Simulation summary

PET-OMat-S (machine-learned potential) predicts that antifluorite Li2Se (under biaxial strain of +1% in the (111) plane) has a mean atomic volume of 18 Å³/atom. As measured, unstrained Li2Se (Fm-3m) has a volume of 18.05 Å³/atom (diffraction).

r²SCAN gives KO3Cl phase II (No. 160) a mean atomic volume of 16 Å³/atom. Experiment gives KO3Cl (P21/m) a volume of 17.05 Å³/atom (diffraction).